Task: estimate the HSE06 result for La$_3$MgO$_4$N (P4/mmm).
Answer: calculated lowest direct bandgap 1.46 eV, ρ$_{calc}$ 6.55 g/cm3 and energy relative to competing phases 90 meV per atom

Q: What does r²SCAN, of the electrons alone, at long wavelengths give for SrAs (P-62m)?
A: The Δn is 0.711 and the optical refractive index is 2.712.

Task: estimate the an optimally tuned hybrid with spin-orbit coupling result for HgTe$_2$O$_5$ (P2$_1$).
Answer: calculated energy band gap 3.64 eV

Task: estimate the r²SCAN+rVV10 result for Na2AuSb (P63/mmc).
Answer: E$_f$ -0.47 eV/atom

Q: What does r²SCAN+rVV10 give for TiBr$_2$Cl$_4$ (P1)?
A: The calculated energy band gap is 1.42 eV.

Q: What does r2SCAN give for RhIrO4 (Cmmm)?
A: The mean atomic volume is 10.5 Å^3/atom.

Q: What does r2SCAN give for Rb$_2$GaCl$_7$ (P2$_1$/m)?
A: The calculated energy band gap is 3.14 eV.

Task: estimate the r²SCAN+rVV10 result for TaCO$_4$ (Cmmm).
Answer: mean atomic volume 15.1 Å^3/atom

Experiment gives Zn2GeO4 (R-3) a volume of 13.41 Å³/atom (diffraction).
Q: What does r2SCAN give for zinc orthogermanate (Zn$_2$GeO$_4$) (I-42d)?
A: The mean atomic volume is 12.0 Å^3/atom.

Q: What does r2SCAN give for LiUSiO$_5$ (Pnma)?
A: The E$_f$ is -3.13 eV/atom.

Q: What does PBEsol with the coupling to phonons give for CuSb3 (R-3m)?
A: The electronic heat capacity coefficient γ$_{el}$ is 7.76 mJ/(mol K²).

Q: What does DD-r²SCANH with spin-orbit coupling give for NbSF3 (Imm2)?
A: The calculated energy band gap is 5.09 eV.